Computed values

According to PET-OMat-S (machine-learned potential), TaWCN in Pmm2, orthorhombic (uniaxially strained by +1.5% along [001]) has a strain energy per atom of 4.312 meV per atom and a tension-positive uniaxial stress of 8.375 GPa.
According to r²SCAN+D3(BJ), W₄SSe₆Te in Cm, monoclinic has a min. W–1NN distance of 2.406 Å and a distance from W to its farthest first-shell neighbor of 2.706 Å.
At the mBJ level, cubic perovskite PbHfO₃ shows a directionally averaged hole effective mass (harmonic mean) of 0.612 m₀.
At the vdW-DF-C09 level, Nb₂SSe₂Te in P3m1, trigonal shows a formation energy per atom of -0.9 eV/atom.
At the PBE+D3(BJ) level, TaSTe in P6̄m2, hexagonal (same cell size and shape as ReSTe) shows a mean nearest-neighbour (NN) spacing of 2.628 Å and an average distance from the Ta site to its 6 nearest neighbors of 2.628 Å.
According to TPSS, ZrPtNi₂Si₄ in Pm, monoclinic has a mean density of states in a window of roughly ±0.2 eV centred on EF of 0.377 states/eV per atom.
At the r²SCAN level, CuInSSe in Pmm2, orthorhombic (uniaxially strained by -2.25% along [100]) (remark: without LO-TO splitting) shows a top zone-centre optical mode of 290 cm^-1.
At the MACE-MPA-0+D3(BJ) (machine-learned potential) level, CuBiPCl in P3m1, trigonal (remark: doubtful: it relaxed to a cell whose proportions differ from the given one's by over 8%; without LO-TO splitting) shows a top zone-centre optical mode of 226 cm^-1.
At the r²SCAN+rVV10+SOC level, PbBeS₂ in P6̄m2, hexagonal (remark: doubtful: it includes the strain energy of another functional's geometry) shows a formation energy per atom of -0.6 eV/atom.
In experiments on unstrained SrAl4 (BaAl4 type, I4/mmm), a = 4.459 Å. In experiments on unstrained SrAl4 (I4/mmm), the density is 2.948 g/cm³ (X-ray density). At the PBE level, SrAl₄ in I4/mmm, tetragonal (uniaxially strained by -1.5% along [001]) shows a unit-cell parameter a of 4.476 Å, a c lattice constant of 11.09 Å, a crystal density of 2.923 g cm⁻³, a mean nearest-neighbour (NN) spacing of 2.792 Å, a min. Al–1NN distance of 2.587 Å and a distance from Al to its farthest first-shell neighbor of 2.682 Å.
At the PBE level, Cr₃CoPdNi in P4mm, tetragonal (remark: doubtful) shows a formation energy per atom of 0.2 eV/atom.
According to r²SCAN, ilmenite MgSnO₃ (at 2.5 GPa) has a V/N of 11 Å³ per atom.
At the r²SCAN level, L12 Ni₃Pt in Pm3̄m, cubic (remark: doubtful) shows an average band velocity magnitude at EF of 2.666 10⁵ m/s.
According to GFN1-xTB (tight binding), GaB₃N₃P in Pmm2, orthorhombic (at 2 GPa) has an electron effective mass of 0.63 m₀.
At the PBEsol+D3(BJ) level, AlB3N4 in P-43m shows a calculated lowest direct band-gap energy E_dir of 3.428 eV.
At the PBEsol level, V₂TaNbO₈ in Immm, orthorhombic (uniaxially strained by +1.6% along [001]) shows a magnetization M of 0.3 μ_B/atom.
As measured, unstrained Mn3Pt (cubic L1_2, Pm-3m) has a band gap of 0 eV (metallic, no gap). At the revPBE level, Mn₃Pt in P6₃/mmc, hexagonal (uniaxially strained by +4.5% along [11̄00], zero transverse strain) shows a calculated bandgap of 0.0 eV.
At the MACE-MPA-0 (machine-learned potential) level, NaBiH₆ in R3̄, rhombohedral (under biaxial strain of -1.5% in the (0001) plane) shows a V/N of 14 Å³ per atom.
At the PBE level, ZrTiSi₄ in Amm2, orthorhombic (uniaxially strained by +0.5% along [010]) shows a unit-cell parameter a of 3.622 Å, a length of lattice vector b of 3.642 Å, a c lattice constant of 14.21 Å, a crystal density of 4.454 g cm⁻³, a mean nearest-neighbour (NN) spacing of 2.547 Å and a min. Ti–1NN distance of 2.625 Å.
At the rigid-ion Morse (force field) level, MgZn₃O₄ in P3m1, trigonal (under biaxial strain of -1% in the (0001) plane) shows a strain energy per atom of 1.330 meV per atom and a mean in-plane stress σ∥ (positive = tensile) of -1.846 GPa.
At the PBE+U level, ScVGe₂O₇ in Cmme, orthorhombic shows a magnetization M of 0.0 μ_B/atom.
According to WC, Al₂AsSb in R3m, rhombohedral has a lowest zone-center optical phonon frequency (negative if imaginary) of 58.31 cm^-1.
In the lab, LaAlO3 (rhombohedral perovskite, R-3c) shows a density of 6.51 g/cm³. At the PBEsol level, LaAlO₃ in Imma, orthorhombic shows a unit-cell parameter a of 5.343 Å, a length of lattice vector b of 7.545 Å, a c lattice constant of 5.367 Å, a crystal density of 6.566 g cm⁻³ and a mean nearest-neighbour (NN) spacing of 2.012 Å.
At the r²SCAN level, Zr₃CN in R3̄, rhombohedral shows a mean density of states in a window of roughly ±0.2 eV centred on EF of 0.696 states/eV per atom.
At the PET-OMAD-S (machine-learned potential) level, TiNb₃Al₂C₂ in P3̄m1, trigonal (under biaxial strain of -1% in the (0001) plane) shows a strain energy per atom of 2.770 meV per atom and a mean in-plane stress σ∥ (positive = tensile) of -3.193 GPa.
According to rVV10, NbMoSe₄ in Pmma, orthorhombic (at 2 GPa) has a V/N of 21 Å³ per atom.
According to r²SCAN+rVV10, MoAs in P6₃/mmc, hexagonal has a calculated bandgap of 0.0 eV.
At the AM05 level, SnSi₂Ge₃ in I4̄m2, tetragonal shows a calculated bandgap of 0.3 eV.
At the LDA level, Mo₃ReS₈ in Imm2, orthorhombic (uniaxially strained by +1.2% along [100]) shows a V/N of 17 Å³ per atom.
According to SevenNet-l3i5 (machine-learned potential), YAlGe in I4₁md, tetragonal has a formation energy per atom of -0.6 eV/atom.
At the PET-OMat-S (machine-learned potential) level, HfTa₄NbC₆ in P3m1, trigonal shows a V/N of 11 Å³ per atom.
At the PBEsol level, TiWN₂ in R3̄m, rhombohedral (at 4 GPa) shows a unit-cell parameter a of 2.969 Å, a c lattice constant of 14.97 Å, a crystal density of 11.32 g cm⁻³, a mean nearest-neighbour (NN) spacing of 2.103 Å, a min. Ti–1NN distance of 2.086 Å and a distance from Ti to its farthest first-shell neighbor of 2.086 Å.